crystal  symmetry  case  theory  remark  result  experiment
rock-salt nickel(II) oxide  -  -  LDA (VWN)  not the ground state  electronic DOS in a window of about ±0.4 eV centered on the Fermi energy 0.978 states/eV per atom; largest single-site spin moment (m_max) 0.000 μ_B  ordered moment 1.94 μB (for Ni, at 2 K, by neutron diffraction, on a powder)
Ni4InSb  P-6m2  neutral In_Sb center, pure-element reservoirs, 36-atom supercell  r²SCAN  doubtful: it includes the strain energy of another functional's geometry  formation energy 0.1 eV  -
CdSnTe2(11-20) surface  R-3m  6.7 Å thick  WC  -  electronic DOS in a window of about ±0.2 eV centered on the Fermi energy 0.347 states/eV per atom  -
ordered Sb2Se0.5Te2.5  P-1  Bi_Sb center (next to 2 Se and 4 Te), sublattice concentration 1/12  PBE  doubtful: it includes the strain energy of another functional's geometry  substitutional energy -0.3 eV  -